First-principles data

At the r2SCAN level, CuZr4O2 in #63 shows a volume of 15.2 A^3/atom.
According to r2SCAN, Cu9SrGe4 in #140 has a theoretical Eg of 0.00 eV.
At the r2SCAN level, the (010) surface of Ga2AlN3 in Imm2 shows a surface energy σ of 2.04 J m-2.
According to r2SCAN+rVV10, a (110) slab of lithium antimonide (Li3Sb) in #225 has a surface energy σ of 0.68 J m-2.
At the G0W0 from r2SCAN level, BiSc3S6 in C2/c (against: Si) shows a bandgap calculated with G0W0 of 2.89 eV.
According to r2SCAN+U, Cu4Al7SiO16 in P2/m has a volume of 9.4 A^3/atom.
According to r2SCAN, NiSr2LiN2 in #47 has an area-averaged γ of the equilibrium crystal shape (ECS) of 0.94 J m-2 and a 5 nm particle formation energy of -0.502 eV per atom.
According to HSE06, V4Ni2O9 in #9 has a theoretical Eg of 1.91 eV.
According to DD-r2SCANH with spin-orbit coupling, SrSiN2 in #14 has a DD-r²SCANH direct–fundamental gap difference Eg,dir − Eg of 0.15 eV.
At the HSE06 level, RuIn17Se27 in #1 shows a theoretical Eg of 1.23 eV.
At the r2SCAN level, a neutral O vacancy defect in Ti6O7 in #12 shows a ΔM_tot per vacancy of 0.00 Bohr magnetons.
According to r2SCAN, the (310) surface of Zr4PtGa in P4/mcc has a surface energy σ of 1.86 J m-2.
According to r2SCAN, Na2PO3 in #12 has a net spin moment of 0.00 μB per atom.
At the r2SCAN level, iron (Fe) in #229 (treated as non-magnetic) shows an E_f of 1.06 eV per atom.
At the G0W0 from r2SCAN level, xenotime yttrium phosphate in #141 shows a bandgap calculated with G0W0 of 9.29 eV. When it is measured, the optical gap is 8.55 eV (powder, 7 K, exciton peak in VUV luminescence excitation spectrum).
According to r2SCAN, the (331) surface of Au in Fm-3m has a vacuum work function of 4.98 eV. As measured, Au (Fm-3m) has a work function of 5.1 eV (photoelectric).